Simulation summary

compound  space group  system  functional  remark  result  lab value
wurtzite GaP  -  -  PET-OMAD-S (machine-learned potential)  -  elastic stiffness c44 37.10 GPa; Hill-averaged Poisson ratio 0.259; empirically estimated Vickers hardness 6.702 GPa; vL (polycrystal) 5.726 km s⁻¹; speed of sound (shear waves, polycrystal) 3.267 km s⁻¹; Debye temperature (elastic) 397.5 K  GaP (F-43m): Poisson's ratio = 0.31 (single crystal), longitudinal speed of sound = 6.32 km/s (298 K), transverse speed of sound = 3.75 km/s; GaP (cubic, F-43m): Debye temperature = 445 K (300 K); GaP (zincblende, F-43m): Knoop hardness = 964 kgf/mm²
CsCl-type LiAg  -  -  PET-MAD-S 1.6 (machine-learned potential)  without LO-TO splitting  top zone-centre optical mode 319 1/cm  -
HgCdS2  P3m1  -  PET-MAD-S 1.6 (machine-learned potential)  -  bulk modulus 57 GPa  -
half-Heusler TaFeSb  -  -  PBEsol  -  ρ 11.66 g/cm3; mean distance to the closest neighbouring atom 2.550 Å; unit-cell edge length a 5.888 Å; mean bond length between the Ta site and its 4 nearest neighbours 2.550 Å  a = 5.938 Å (cubic half-Heusler, ceramic, powder XRD)
ordered Ga₀.₂₅Al₀.₇₅Sb  No. 156  -  PBEsol  -  electron band mass 0.07 m₀  -
bcc Rb  -  -0.8% equibiaxial strain in (001)  PBEsol  doubtful: the k-mesh, or the interpolation on it, may be too coarse  resistivity ρ at 300 K 14.2 μΩ cm  unstrained Rb (Im-3m): resistivity = 12.5 μΩ cm (DC)
antiperovskite Sc3AlC  Pm-3m  on the lattice of Sc3PbC  LDA  -  electronic density of states near the Fermi level (within about 0.2 eV) 0.247 states/eV per atom  -
BaAlGeH  No. 156  under an applied pressure of 4 GPa  PBEsol  -  elastic stiffness c33 73.08 GPa; elastic stiffness c44 55.77 GPa; Hill-averaged Poisson ratio 0.213; vL (polycrystal) 5.023 km s⁻¹; speed of sound (shear waves, polycrystal) 3.032 km s⁻¹; Debye temperature (elastic) 372.4 K  -
NaAu₂Sb  No. 225  -  WC  -  electronic density of states near the Fermi level (within about 0.2 eV) 0.323 states/eV per atom; average band velocity magnitude at EF 7.696 10⁵ m/s  -
hexagonal ZnS  -  +1% equibiaxial strain in (0001)  PET-OMat-S (machine-learned potential)  -  strain energy per atom 1.895 meV/atom; average in-plane normal stress (+ tensile, − compressive) 1.471 GPa  -
Ag  -  biaxially strained by +1.5% in the (001) plane, cell otherwise fixed  EAM (force field)  -  strain energy per atom 4.935 meV/atom; average in-plane normal stress (+ tensile, − compressive) 2.942 GPa  -
TiP-type ZrAs  -  under an applied pressure of 4 GPa  r2SCAN  -  electronic density of states near the Fermi level (within about 0.2 eV) 0.306 states/eV per atom  -
Cd2SSe  P-4m2  -  HSE06@PBE  -  calculated Eg 1.63 eV  -
NbCu₂Ir  No. 123  -  PET-MAD-S 1.6 (machine-learned potential)  -  Voigt–Reuss–Hill shear modulus 45.59 GPa; Young's modulus E in the Hill approximation 126.3 GPa; elastic stiffness c11 261.1 GPa; elastic stiffness c12 224.8 GPa; elastic stiffness c13 137.5 GPa; elastic stiffness c33 200.0 GPa  -
chalcopyrite CuTlS₂  -  -  LDA  doubtful: it includes the strain energy of another functional's geometry  formation energy from the elements -0.31 eV atom⁻¹  formation enthalpy = -98.61 kJ/mol (298 K, EMF with liquid electrolyte)
AlAs  -  under an applied pressure of 4 GPa  PBEsol  -  bulk modulus 88 GPa  AlAs (zincblende, F-43m) at ambient pressure: bulk modulus = 77 GPa
CuWMoAl  F-43m  -  SevenNet-l3i5 (machine-learned potential)  -  volume per atom 14.8 Å³/atom  -
rock-salt PbSe  Fm-3m  +0.75% biaxial strain in the (001) plane  LDA  -  calculated direct band gap 0.195 eV  unstrained PbSe (rocksalt, Fm-3m): smallest direct gap = 0.29 eV (300 K, direct)
B3PN2  Imm2  -  GFN1-xTB (tight binding)  -  bulk modulus 272 GPa  -
wurtzite CdS  P63mc  -  PBEsol  -  volume per atom 24.8 Å³/atom  volume = 25.12 Å³/atom (diffraction)
rock-salt SrS  Fm-3m  -  LDA  -  volume per atom 25.7 Å³/atom  volume = 27.26 Å³/atom (diffraction)
HfPtSi  No. 216  -  PBEsol  without LO-TO splitting  top zone-centre optical mode 262 1/cm  -
O3-NaTiO2  R-3m  -  PBEsol  -  electronic density of states near the Fermi level (within about 0.2 eV) 0.479 states/eV per atom; average band velocity magnitude at EF 3.237 10⁵ m/s; Voigt–Reuss–Hill shear modulus 87.97 GPa; Young's modulus E in the Hill approximation 216.7 GPa; elastic stiffness c11 291.1 GPa; elastic stiffness c12 76.75 GPa  -
Nb2TiC3  P-3m1  -  PBEsol  without LO-TO splitting  top zone-centre optical mode 645 1/cm  -